DFT results

With revTPSS, we obtain for monoclinic In2AlSb3 (#8) (Cm order with 39% unlike pairs) (remark: doubtful: it includes the strain energy of another functional's geometry) a formation enthalpy of -0.05 eV/atom.

With DFT (PBE), we obtain for rhombohedral In2TeS (#166) (remark: doubtful: it includes the strain energy of another functional's geometry) a formation enthalpy of -0.33 eV/atom.

Calculations on cubic InAlP2 (#216) with PBE+D3(BJ) yield a formation enthalpy of -0.36 eV/atom.

With rSCAN, we obtain for cubic platinum diarsenide (#205) (remark: doubtful: it includes the strain energy of another functional's geometry) a formation enthalpy of -0.56 eV/atom. In experiments on it, the formation enthalpy is -175.7 kJ/mol (powder, 298 K, torsion effusion decomposition pressures).

Calculations on orthorhombic gadolinium niobate (#65) with DFT (PBE) yield a formation enthalpy of -3.00 eV/atom.

With DFT-LDA, we obtain for trigonal Sn3Pb3C4Ge2 (#156) (remark: doubtful: it includes the strain energy of another functional's geometry) a formation enthalpy of 0.98 eV/atom.

Calculations on InAl2BAs4 (R3m) with r2SCAN+D3(BJ)-ATM yield a formation enthalpy of -0.20 eV/atom.

With r2SCAN+rVV10, we obtain for 4H-zinc sulfide (remark: doubtful: it includes the strain energy of another functional's geometry) a formation enthalpy of -1.01 eV/atom. In experiments on ZnS (phase not stated), the formation enthalpy is -206 kJ/mol (298 K).

With DFT (PBEsol), we obtain for Ni3Fe (I4/mmm) a formation enthalpy of -0.06 eV/atom.

With BLYP, we obtain for rhombohedral NaLiTa2S6 (#155) a formation enthalpy of -1.08 eV/atom.

With rSCAN, we obtain for orthorhombic CdZnW4O10 (#38) (remark: doubtful: it includes the strain energy of another functional's geometry) a formation enthalpy of -1.69 eV/atom.

With TPSS, we obtain for hexagonal barium carbide (#191) a formation enthalpy of 1.13 eV/atom. Experimentally, BaC2 (I4/mmm) has a formation enthalpy of -74.9 kJ/mol (298.15 K).

With rVV10, we obtain for hexagonal MnBN2 (#187) a formation enthalpy of -0.04 eV/atom.

With DFT-LDA, we obtain for orthorhombic ZrVSi2 (#47) a formation enthalpy of -0.40 eV/atom.

With DFT (PBE), we obtain for AuLi2AsSe4 (P-42m) (remark: doubtful: it includes the strain energy of another functional's geometry) a formation enthalpy of -0.42 eV/atom.

Calculations on cubic NiBe3 (#221) with DFT (PBEsol) yield a formation enthalpy of -0.27 eV/atom.

With DFT (PBEsol), we obtain for monoclinic Nb4SiCN2 (#12) (remark: doubtful: it includes the strain energy of another functional's geometry) a formation enthalpy of -0.77 eV/atom.

Calculations on Fe3Sn (Fm-3m) with DFT-LDA yield a formation enthalpy of 0.04 eV/atom.

With r2SCAN+rVV10, we obtain for rhombohedral PbBiSbSe4 (#160) a formation enthalpy of -0.41 eV/atom.

Calculations on trigonal Sc2InGaO6 (#164) with MACE-MPA-0+D3(BJ) (machine-learned potential) yield a formation enthalpy of -2.70 eV/atom.

With PET-MAD-S 1.6 (machine-learned potential), we obtain for cubic Sc4CN3 (#221) a formation enthalpy of -1.74 eV/atom.

With PET-OMAD-S+D3(BJ) (machine-learned potential), we obtain for InGa7Se4S4 (Cm) a formation enthalpy of -0.59 eV/atom.

Calculations on tetragonal Cu2CoSiO4 (#121) with DFT (PBE) yield a formation enthalpy of -1.23 eV/atom.

With PBE+U, we obtain for tetragonal Ba2SrV2O7 (#139) a formation enthalpy of -2.94 eV/atom.

With DFT-LDA, we obtain for orthorhombic Sn2WTeS8 (#25) (remark: doubtful: the cells may differ in a second way, such as a distortion that only some of them made, so their differences needn't come from the stated change) a formation enthalpy of -0.29 eV/atom.

With rVV10, we obtain for B2NP (P-3m1) a formation enthalpy of -0.22 eV/atom.

Calculations on tetragonal HfZrN2 (#129) with vdW-DF-C09 (remark: doubtful: it includes the strain energy of another functional's geometry) yield a formation enthalpy of -2.23 eV/atom.

Calculations on tetragonal CsLaSb2O7 (#123) with SevenNet-l3i5 (machine-learned potential) yield a formation enthalpy of -1.94 eV/atom.

With SevenNet-0 (machine-learned potential), we obtain for tetragonal Fe2Co3Cu3 (#99) a formation enthalpy of 0.11 eV/atom.

Calculations on orthorhombic CdZn4SSe4 (#44) with PBEsol+D3 yield a formation enthalpy of -0.60 eV/atom.

With DFT (PBEsol), we obtain for hexagonal Cd4Ga2O7 (#194) a formation enthalpy of -1.26 eV/atom.

With WC, we obtain for monoclinic Ni3Au3Sn2 (#6) (remark: doubtful: it includes the strain energy of another functional's geometry) a formation enthalpy of -0.09 eV/atom.